rhombohedral Mg2SSe (No. 160); vdW-DF-cx; volume 25.2 Å³/atom
hexagonal InTe (No. 194), +1.6% uniaxial strain along [11-20], other dimensions held; DFT (LDA); theoretical band gap 0.00 eV; vs measured: InTe (P63/mmc): band gap 1.8 eV (film, 2 layers, scanning tunnelling spectroscopy)